Simulation summary

r2SCAN+rVV10 run on tetragonal RbBa3Te3Br in P4/mmm finished: volume = 42.6 Å³ per atom
r2SCAN+rVV10 run on cubic K2Pd intermetallic in Fm-3m finished: volume = 37.6 Å³ per atom
r2SCAN+rVV10 run on tetragonal cadmium titanium selenide (Cd14TiSe16) in P-42m finished: volume = 28.4 Å³ per atom
HSE run on orthorhombic beryllium iridium oxide (BeIr2O4) in Pnma finished: volume = 9.9 Å³ per atom
rev-vdW-DF2 run on monoclinic Pt4Br7F9 in Pm finished: volume = 18.4 Å³ per atom
GGA-PBEsol run on tetragonal barium hafnium oxide (Ba2HfO4) in I4/mmm finished: volume = 16.4 Å³ per atom
r²SCAN run on orthorhombic PdGeO3 in Pnma finished: volume = 11.7 Å³ per atom
r²SCAN run on tetragonal NbPt intermetallic in P4/nmm finished: volume = 16.4 Å³ per atom
r²SCAN run on hexagonal gallium niobium oxide (GaNbO2) in P-6m2 finished: volume = 12.2 Å³ per atom
r²SCAN run on AgPO3 in C2/c finished: volume = 14.6 Å³ per atom [experiment: AgPO3 (P21/c): volume = 13.11 Å³/atom (diffraction)]
r²SCAN run on trigonal lead zinc oxide (PbZnO2) in P-3m1 finished: volume = 18.2 Å³ per atom
r²SCAN run on tetragonal potassium molybdenum oxide (K3MoO5) in I4/mmm finished: volume = 19.9 Å³ per atom